First-principles data

LaAgAlSi2 (I4mm, tetragonal) by DFT (r2SCAN) => calculated VBM–CBM gap 0.00 eV
Gd2S3-type yttrium oxide by hybrid DFT (HSE06) => calculated VBM–CBM gap 4.29 eV [experiment: Y2O3 (Ia-3): optical gap = 5.61 eV (polycrystal, Tauc analysis of the UV absorption edge)]
Ba2Zn3CdO6 (C2) by DFT (r2SCAN) => calculated VBM–CBM gap 1.70 eV
Li2AgZn (P4/mmm, tetragonal), at 6 GPa by vdW-DF2 (remark: doubtful: it relaxed to a cell whose proportions differ from the given one's by over 8%) => calculated VBM–CBM gap 0.00 eV
Zr3N4 (zirconium(IV) nitride) (R-3m, rhombohedral), +1.6% biaxial strain in the (0001) plane, other dimensions held by hybrid DFT (HSE06) => calculated VBM–CBM gap 2.01 eV [experiment: unstrained Zr3N4 (cubic Th3P4 type, I-43d): band gap = 1.6 eV (direct; spectroscopy combined with theory, soft X-ray spectroscopy)]
CaCd2PdPt (Cmcm, orthorhombic) by HSEsol => calculated VBM–CBM gap 0.00 eV
ZrPt2SSe5 (P3m1), +2.25% uniaxial strain along [0001] by HSE06+D3(BJ) => calculated VBM–CBM gap 0.00 eV
Ba5P4 (Cmce, orthorhombic), +3% biaxial strain in the (001) plane by DD-r²SCANH => calculated VBM–CBM gap 1.78 eV
Heusler FeCo2Ge, -1.2% uniaxial strain along [110] by LAK => calculated VBM–CBM gap 0.00 eV
A15 Ta3Sn by hybrid DFT (HSE06) => calculated VBM–CBM gap 0.00 eV [experiment: band gap = 0 eV (A15, a metal, no gap)]
RuPdNi2Si2 (P4mm, tetragonal) by SCAN => calculated VBM–CBM gap 0.00 eV
PdAuNiIn (Pmmm, orthorhombic) by DFT-PBEsol => calculated VBM–CBM gap 0.00 eV
NaYSeTe (I2_12_12_1, orthorhombic), +1.6% biaxial strain in the (001) plane by HSEsol => calculated VBM–CBM gap 2.84 eV
Li2InAlTe4 (I-4, tetragonal) by hybrid DFT (HSE06) => calculated VBM–CBM gap 2.61 eV
LaAu2Al (R-3m) by hybrid DFT (HSE06) => calculated VBM–CBM gap 0.00 eV
CaYLiS3 (C2/m) by rev-vdW-DF2 => calculated VBM–CBM gap 1.53 eV
Pb3Ge2Si (P3m1, trigonal), on the lattice of Sn3Ge2Si by hybrid DFT (HSE06) => calculated VBM–CBM gap 0.00 eV
Sr2HfS4 (Pbam, orthorhombic) by LAK => calculated VBM–CBM gap 2.09 eV
BaZnIn2Ge (Imm2, orthorhombic) by hybrid DFT (HSE06) => calculated VBM–CBM gap 0.00 eV
RbKBaSrCl6 (R3, rhombohedral) by hybrid DFT (HSE06) => calculated VBM–CBM gap 6.55 eV
Al2HfZn3 (P4/mmm, tetragonal) by hybrid DFT (HSE06) => calculated VBM–CBM gap 0.00 eV
Ba2AuIn3 (Cm, monoclinic) by HISS+SOC => calculated VBM–CBM gap 0.00 eV
Fr2LuInI6 (Fm-3m, cubic) by DD-r²SCANH+SOC => calculated VBM–CBM gap 4.04 eV
4H-SiC (P63mc) by DD-RSH-CAM => calculated VBM–CBM gap 3.36 eV [experiment: band gap = 3.26 eV (4H, 300 K)]